First-principles data

1. titanium niobium carbide TiNb$_2$C$_2$ (Immm, orthorhombic): optB86b-vdW volume 12.9 Å³ per atom
2. PdTe$_2$ (palladium ditelluride) (P-3m1, trigonal), [11-20] axis strained uniaxially by +1%: r2SCAN volume 25.2 Å³ per atom; vs experiment: unstrained PdTe2 (P-3m1): volume = 23.90 Å³/atom (113 K, diffraction)
3. tantalum nickel germanide TaNi$_2$Ge$_3$ (P4/mmm, tetragonal): HSE06 volume 14.3 Å³ per atom
4. BaSn2Te3 (P-3m1): TM volume 35.0 Å³ per atom
5. Mg-Ni-Al compound MgNi$_2$Al (P4/mmm, tetragonal): AM05 volume 12.7 Å³ per atom
6. Hg$_6$S$_2$Te$_3$Se (P1, triclinic): PBEsol volume 30.2 Å³ per atom
7. Hf-Mg-Al compound HfMgAl$_2$ (P4/mmm, tetragonal): HSE06 volume 18.0 Å³ per atom
8. LaScCS (R3m, rhombohedral): HSE12s volume 19.1 Å³ per atom
9. calcium phosphide CaP$_4$ (P2$_1$/c, monoclinic): PBEsol volume 22.6 Å³ per atom
10. Ta-Zn-Pd compound Ta$_4$ZnPd$_5$ (Cmmm, orthorhombic): r2SCAN volume 15.8 Å³ per atom
11. Cu$_2$SiO$_4$ (I-42d, tetragonal): r²SCAN+D4 volume 11.2 Å³ per atom
12. molybdenum tungsten selenide Mo$_2$WSe$_6$ (Cm, monoclinic), pressurized to 1.5 GPa: GFN1-xTB (tight binding) (remark: doubtful: it relaxed to a cell whose proportions differ from the given one's by over 8%) volume 18.9 Å³ per atom